First-principles data

When NaAsSe2 (Pbca) is measured, a = 5.83, b = 24.27, c = 11.82 Å (diffraction, on the paper's own axes). Calculations on δ-NaAsSe2 with DFT-r2SCAN yield a lattice parameter a of 5.868 Å, a length of lattice vector b of 24.379 Å and a c-axis length of 11.962 Å.
As measured, SnAu (P63/mmc) has a = 4.322, c = 5.523 Å (hP4). Calculations on δ-SnAu (space group P63/mmc) with r2SCANh yield a lattice parameter a of 4.354 Å and a c-axis length of 5.594 Å.